DFT results

[PBE0] c-boron nitride, -2% equibiaxial strain in (001): calculated lowest direct band-gap energy E_dir = 11.22 eV; vs experiment: BN (hexagonal (layered), P63/mmc): smallest direct gap = 6.42 eV (film, 300 K, photocurrent excitation spectroscopy)
[PBEsol] TiTaFe2 in Fm-3m: lattice parameter a = 5.946 Å, D_calc = 10.76 g/cc, mean nearest-neighbour (NN) spacing = 2.575 Å
[Stillinger-Weber (force field)] ordered CdSe0.25Te0.75 in #8, +1.2% equibiaxial strain in (100): volume per atom = 32.8 Å³/atom
[HSE06@PBE] BaSnZr2O6 in #123, lattice fixed to that of SrSnZr2O6: calculated lowest direct band-gap energy E_dir = 4.293 eV
[PET-MAD-S 1.6 (machine-learned potential)] Y4As2Te3 in #215: elastic stiffness constant C11 = 39.88 GPa, elastic stiffness constant C12 = 31.83 GPa, elastic stiffness constant C44 = -2.78 GPa
[PBE] CrTaC2 in #166: D_calc = 10.57 g/cc, mean nearest-neighbour (NN) spacing = 2.141 Å, lattice parameter a = 3.108 Å, c-axis length = 14.47 Å, mean Ta-site bond distance (CN = 6) = 2.206 Å
[PBE] AuInS2, sheet (remark: without LO-TO splitting): highest optical phonon frequency at Γ = 273 cm-1
[PBE] V3CrO8 in Immm: volume per atom = 9.9 Å³/atom
[PBE0@PBE] MgZnAl4O8 in #216: calculated lowest direct band-gap energy E_dir = 7.136 eV
[PBEsol] ordered Sn0.5Si0.5Se2 in #5: reciprocal of the direction-averaged inverse hole effective mass = 0.944 m₀
[SevenNet-l3i5 (machine-learned potential)] PtIrGeSi in #6: bulk modulus K = 163 GPa
[PBE] NiSi (nickel monosilicide) in #59, uniaxial strain ∥ [010]: +2.4%: calculated E_gap = 0.00 eV; vs experiment: unstrained NiSi (Pnma): band gap = 0 eV (a metal, no gap)